First-principles data

DFT (PBEsol) predicts that rock salt strontia (biaxially strained by -3% in the (001) plane) has a calculated density of 5.349 g cm⁻³, an avg. NN distance rNN of 2.485 Å, a shortest bond length from Sr to its first coordination sphere of 2.485 Å, a longest Sr–neighbour distance in the first coordination sphere of 2.605 Å and a (001) out-of-plane strain of 1.716 %. When unstrained SrO (cubic, Fm-3m) is measured, the density is 5.1 g/cm³ (298 K). DFT (PBEsol) predicts that K3Na5S4 (P-43m) has a calculated density of 1.855 g cm⁻³, an avg. NN distance rNN of 2.932 Å, a length of lattice vector a of 6.859 Å, an avg. distance from Na to its 4 NNs of 2.948 Å and an avg. distance from K to its 4 NNs of 3.011 Å. PET-OMat-S (machine-learned potential) gives rock-salt ZrN (Fm-3m) a volume of 12 Å³/atom. In experiments on it, the volume is 11.99 Å³/atom (diffraction). DFT (PBEsol) gives L10 PdZn a compression modulus of 168 GPa.